Simulation summary

DFT (PBEsol) gives SnBaCs2Br5Cl (space group Amm2) a V/N of 42.7 A^3/atom.
revPBE+D3(BJ) gives CaSeO4 (space group F-43m) a V/N of 17.6 A^3/atom.
DFT (PBE) predicts that ordered Mg0.25Cd0.75O (space group Cm) has a V/N of 15.6 A^3/atom.
Stillinger-Weber (force field) predicts that wurtzite GaN (P = 4 GPa) has a V/N of 11.3 A^3/atom. When GaN (P63mc) at ambient pressure is measured, the volume is 11.52 Å³/atom (diffraction).
DFT (PBE) gives Hf2LaKO6 (space group Amm2) a V/N of 14.1 A^3/atom.
PET-MAD-S 1.6 (machine-learned potential) gives thortveitite-type In2Si2O7 ((001) in-plane biaxial strain of -2%) a V/N of 11.8 A^3/atom. In experiments on unstrained In2Si2O7 (C2/m), the volume is 11.89 Å³/atom (300 K, diffraction).
PET-OMAD-S (machine-learned potential) predicts that Mg2AsBr (space group R3m) (P = 2 GPa) has a V/N of 26.4 A^3/atom.
MACE-MPA-0 (machine-learned potential) gives ZrNiGe2 (space group Pmn21) (-1% biaxial strain in the (010) plane) a V/N of 16.2 A^3/atom.
DFT (PBE) predicts that ordered Mg0.25Cd0.75 (space group P-6m2) has a V/N of 22.4 A^3/atom. When Mg0.25Cd0.75 (P63/mmc) is measured, the volume is 21.22 Å³/atom (diffraction).
DFT (PBEsol) predicts that Bi2Sb2SeTe5 (space group Cm) has a V/N of 31.9 A^3/atom.
PBE+D3(BJ) gives ordered W0.5Mo0.5Se2 (space group Pmmn) (uniaxially strained by +0.5% along [010]) a V/N of 19.9 A^3/atom.
r2SCAN+rVV10 predicts that Y2CoSn8 (space group P4/mmm) has a V/N of 23.8 A^3/atom.
PET-OMat-S+D3(BJ) (machine-learned potential) gives InGa4As5 (space group Imm2) (-1% biaxial strain in the (001) plane) a V/N of 23.8 A^3/atom.
DFT (PBE) gives Ge3Hf3N8 (space group P-6) ((0001) in-plane biaxial strain of -1%) a V/N of 14.7 A^3/atom.
r2SCAN meta-GGA predicts that Ga6AlP2As5 (space group R3m) (+2% uniaxial strain along [0001]) has a V/N of 22.3 A^3/atom.
DFT (PBEsol) gives tetragonal NaTaO3 (space group P4/mbm) a V/N of 11.9 A^3/atom. Experimentally, NaTaO3 (Pnma) has a volume of 11.74 Å³/atom (diffraction).